When a Si dangling bond (backed by two N and one O) with P in place of the Si near the interface of Si4O5N2 on Si(001) (4.1 Å into the a-Si4O5N2 from interface 1) is calculated with HISS (remark: one site in one model; shallow levels aren't counted; includes a wider rearrangement of the stack), the stable defect charge state q from VBM to CBM of Si is 0.00 e. When a tin atom occupying a carbon lattice site in 4H-SiC (P63mc) (4H phase, 1×10²⁰ cm⁻³ defects on C h sites, charge state +2, without free-carrier scattering) is calculated with r2SCAN + T-matrix and Boltzmann transport (remark: this method missed its lab check on dopants that give free carriers; the defect's scattering is probably a little low; rough, as its electronic state depends on the k-points), the avg. phonon-defect scattering rate (ΔIFC only, f = 2 THz) is 2.3 ns⁻¹, the avg. phonon-defect scattering rate (ΔIFC only, f = 3 THz) is 15 ns⁻¹, the avg. phonon-defect scattering rate (ΔIFC only, f = 4 THz) is 70 ns⁻¹, the avg. phonon-defect scattering rate (ΔIFC only, f = 6 THz) is 310 ns⁻¹, the avg. phonon-defect scattering rate (ΔIFC only, f = 8 THz) is 230 ns⁻¹ and the avg. phonon-defect scattering rate (ΔIFC only, f = 12 THz) is 140 ns⁻¹. We ran HSE06 on r2SCAN geometries on an O atom (bonded to 1 In, 2 Ga and 1 Zn at 1.83 to 2.28 Å) in a-InGaZnO4 obtained at a quenching rate of 3 K ps⁻¹ (quenched, defect-free, sample ID 5) (remark: such values missed their lab check; a learned potential made the glass) and found that its NQCC C_Q for ¹⁷O is -4.07 MHz. When the reaction Ru(chd)(CO)2* + H2 → RuH(CO)2(chd·H)* on amorphous SiO2 with 4.1 OH per nm², carrying the product of Ru(chd)(CO)3 → Ru(chd)(CO)2* + CO (1.45 nm² surface unit cell, gas-phase pressure of 10 Pa) is calculated with transition-state theory on r2SCAN+rVV10 (remark: not checked against measurements; one patch of a glass that a learned potential made; the precursor's own reaction is doubtful; the slab has a lower form; with estimated vibrations), the log₁₀ of the Arrhenius prefactor for the surface reaction starting from the adsorbed state, in s⁻¹, at 250 °C is 9.3 and the log10 of the first-order rate constant for reaction of the adsorbed species, in s⁻¹, at 250 °C is -3.4. We ran ωB97M-V//ωB97X-D3(BJ) on gaseous BH(CO) (name: carbonylhydridoboron) and found that its lowest-energy spin multiplicity is 3. When tetrakis(ethylmethylamido)hafnium adsorbed on Ru(0001), with a quarter layer of O in hcp hollows (2×2) (1.01 nm² cell) is calculated with optB88-vdW//r2SCAN+rVV10 (remark: not checked against measurements; crowded by its periodic images), the adsorption energy of the intact molecule, negative when bound is -2.84 eV. Experiment gives Hf3P2 (Pnma) a = 10.128, b = 3.571, c = 9.868 Å (293 K, diffraction, on the paper's own axes). When Hf3P2 (Pnma) (axes b < c < a) is calculated with DFT-r2SCAN, the unit-cell parameter a is 10.173 Å, the cell length b is 3.584 Å and the length of lattice vector c is 9.820 Å. We ran LC-ωPBE-D3(BJ)/SMD//B3LYP-D4 on aqueous Si-O bond rupture in the Si(NHSiH3)2(OH)-OSiH3 cluster model of Si oxynitride with HF as the etching species (3 extra explicit H2O, [etchant] = 1 M, associative pathway) (remark: this method missed its lab check; in ωB97M-V/SMD it lies below a neighboring minimum, so is no barrier from that side) and found that its relative free energy of the second transition structure (H transfer) at 25 °C, with the sum of the isolated reactants set to zero is 41.0 kJ/mol. When fluorine in an interstitial position in Mo (Im-3m) (F at its preferred site, with 4 Mo in its coordination shell) is calculated with DFT-r2SCAN, the lowest of the three local vibrational mode energies of F (host atoms fixed) is 43 meV, the second-lowest of the three local vibrational mode energies of F (host atoms fixed) is 67 meV and the highest F vibrational frequency ħω in the rigid-lattice approximation is 67 meV. We ran CCSD(T)//PBE0-D3(BJ) on the gas-phase reaction ZrCl3(OiPr) → ZrHCl3 + Me2CO (remark: not checked against measurements) and found that its 298 K reaction enthalpy is 263.9 kJ/mol. We ran DFT-PBEsol on La-substituted wurtzite AlN (8.33% cation-site substitution) (zero external stress, random alloy modelled by one Al44La4N48 SQS, no domain walls) (remark: not checked against measurements) and found that its stress-form piezoelectric constant (e33) is 1.61 C m⁻², its stress-form piezoelectric constant (e31) is -0.63 C m⁻², its stress-form piezoelectric constant (e15) is -0.47 C m⁻² and its piezoelectric stress constant e31,f of a clamped thin film is -1.19 C m⁻². When the gas-phase dissociation ZnMe(OiPr)⁺ → ZnMe⁺ + OiPr is calculated with ωB97M-V//ωB97X-D3(BJ) (remark: not checked against measurements), the ΔE of dissociation at 0 K is 2.25 eV.